Simulation summary

compound & symmetry & system & functional & remark & result & observed \\
\hline
Mn2SSe & No. 187 & +1% uniaxial strain along [1-100] & GGA-PBEsol & - & net magnetic moment 0.0 μB per atom & - \\
PbCdSSe & No. 25 & - & LDA & - & volume 30 Å³ per atom & - \\
HfRu2N3 & No. 164 & - & r2SCAN+rVV10 & - & density of states within about 0.2 eV of the Fermi level 0.554 states/eV per atom & - \\
LaAgV2O6 & No. 123 & at 8 GPa & GGA-PBE & doubtful & density of states within about 0.2 eV of the Fermi level 0.268 states/eV per atom; spin polarisation near the Fermi level 66.38 %; largest spin moment on one atom 0.704 μB & - \\
RuPd2Ni3Si3 & No. 38 & +1.5% biaxial strain in the (001) plane & GGA-PBE & - & density of states within about 0.2 eV of the Fermi level 0.489 states/eV per atom & - \\
HfZrO4 & I-4m2 & - & GW (G0W0@PBE) & - & calculated smallest direct gap 6.211 eV & - \\
cubic Mn3O4 & - & - & GGA-PBEsol & - & density of states within about 0.4 eV of the Fermi level 0.669 states/eV per atom; spin polarisation near the Fermi level 61.74 %; largest spin moment on one atom 3.972 μB & Mn3O4 (I41/amd): ordered moment = 4.2 μB (give or take 0.1, for Mn²⁺ on the tetrahedral site, the largest, at 10 K, by neutron diffraction, on a powder of the natural mineral) \\
MoReSe4 & - & atomically thin sheet, +3% biaxial strain in its plane & r²SCAN & - & work function 4.4 eV & - \\
RuCoNi2Si8 & No. 99 & - & GGA-PBE & - & lattice constant a 3.835 Å; lattice constant c 11.12 Å; density 5.096 g/cm³; mean distance to the nearest neighbour 2.339 Å; shortest distance from Si to its first shell of neighbours 2.297 Å; longest distance from Si to its first shell of neighbours 3.052 Å & - \\
TaMoN2 & No. 194 & - & GGA-PBE & - & volume 10 Å³ per atom & - \\
InGa3SeS3 & No. 156 & - & rSCAN & - & hole mass (harmonic mean over directions) 0.381 m_e & - \\
MoSSe & Cm & - & GFN1-xTB (tight binding) & - & mean electron effective mass 0.84 electron masses & - \\
HgBe3S2Se2 & No. 25 & +2% biaxial strain in the (010) plane, other dimensions held & HSE06@PBE & - & calculated band gap 2.3 eV & - \\
LiBaLuTeO6 & No. 216 & - & SevenNet-l3i5 (machine-learned potential) & - & volume 13 Å³ per atom & - \\
Ga4NSb3 & Amm2 & on the lattice of In4NSb3 & LAK & - & density of states within about 0.2 eV of the Fermi level 0.321 states/eV per atom & - \\
LiScS2 & No. 166 & - & GGA-PBEsol & - & lowest optical phonon at the zone centre (negative if imaginary) 193.9 cm⁻¹; mean electronic relative permittivity 7.200 & - \\
KAu3S2 & No. 12 & - & r²SCAN & doubtful & hole mass (harmonic mean over directions) 0.373 m_e & - \\
Hf2SnSiO8 & I-4m2 & -3% biaxial strain in the (110) plane & LAK & - & calculated band gap 4.7 eV & - \\
Ge3Si3N8 & No. 6 & - & r²SCAN & doubtful: it includes the strain energy of another functional's geometry & formation energy -0.7 eV per atom & - \\
AuIn2Sb2 & No. 164 & - & GGA-PBE & - & calculated band gap 0.0 eV & - \\
Li2TaNbO6 & No. 148 & -2.4% uniaxial strain along [0001] & HSE06@PBE & - & calculated band gap 4.8 eV & - \\
SnSiO4 & No. 65 & -2% biaxial strain in the (001) plane & GGA-PBE & without LO-TO splitting & highest zone-center phonon frequency 842 cm⁻¹ & - \\
TiSnO4 & Pnc2 & -2.4% uniaxial strain along [010], other dimensions held & GLLB-SC & doubtful & hole mass (harmonic mean over directions) 1.837 m_e & - \\
SrBaTi2O6 & No. 123 & - & GGA-PBEsol & - & mean electron effective mass 0.56 electron masses & - \\